Computed values

Task: estimate the r²SCAN+rVV10 result for cubic Laves phase SmRh2 (remark: 4f moments left out).
Answer: net magnetic moment μ 0.0 Bohr magnetons per atom
In the lab, SmRh2 (Fd-3m) shows a saturation moment per atom of 0.177 μB (cubic Laves).

Task: estimate the revTPSS result for B2 RuGa.
Answer: net magnetic moment μ 0.0 Bohr magnetons per atom

Task: estimate the optB86b-vdW result for monoclinic CuF2 (space group P2_1/c, monoclinic) (remark: in its own antiferromagnetic order).
Answer: net magnetic moment μ 0.0 Bohr magnetons per atom

Q: What does r²SCAN give for beta-FeSe (space group P4/nmm) (remark: in its own antiferromagnetic order)?
A: The net magnetic moment μ is 0.0 Bohr magnetons per atom.

Task: estimate the B3LYP result for CuAs2O4 (space group P4_2/mbc, tetragonal).
Answer: net magnetic moment μ 0.1 Bohr magnetons per atom
When it is measured, the saturation moment per atom is 0.15 μB (tetragonal trippkeite (schafarzikite type), 1.85 K, SQUID magnetization).

Task: estimate the GGA-PBE result for YNi2B2C (space group I4/mmm, tetragonal).
Answer: net magnetic moment μ 0.0 Bohr magnetons per atom

Q: What does B3LYP give for Co2MnSn (space group Fm-3m) (remark: in its own antiferromagnetic order)?
A: The net magnetic moment μ is 0.0 Bohr magnetons per atom.
Measurements on Co2MnSn (Fm-3m) find a saturation moment per atom of 1.25 μB (L2_1 Heusler, magnetic measurements).

Task: estimate the HSE06+D3 result for Ti5Ge3 (space group P6_3/mcm, hexagonal).
Answer: net magnetic moment μ 0.0 Bohr magnetons per atom

Task: estimate the r²SCAN0 result for BaMn2Sb2 (space group I4/mmm, tetragonal) (remark: in its own antiferromagnetic order).
Answer: net magnetic moment μ 0.0 Bohr magnetons per atom

Q: What does GGA-PBE give for xenotime YbPO4?
A: The net magnetic moment μ is 0.2 Bohr magnetons per atom.

Task: estimate the BEEF-vdW result for 1T-TiTe2 (space group P-3m1, trigonal).
Answer: net magnetic moment μ 0.0 Bohr magnetons per atom

Q: What does vdW-DF-cx give for CeRh3 (space group Pm-3m, cubic)?
A: The net magnetic moment μ is 0.0 Bohr magnetons per atom.

Q: What does LAK give for V5Si3 (space group I4/mcm, tetragonal) (remark: in its own antiferromagnetic order)?
A: The net magnetic moment μ is 0.0 Bohr magnetons per atom.

Task: estimate the revPBE result for GdFe3(BO3)4 (space group R32, rhombohedral) (remark: in its own antiferromagnetic order).
Answer: net magnetic moment μ 0.0 Bohr magnetons per atom

Task: estimate the AM05 result for TbMnO3 (space group Pnma) (remark: in its own antiferromagnetic order; 4f moments left out).
Answer: net magnetic moment μ 0.0 Bohr magnetons per atom

Task: estimate the r²SCAN0 result for LaOs2 (space group P6_3/mmc, hexagonal).
Answer: net magnetic moment μ 0.0 Bohr magnetons per atom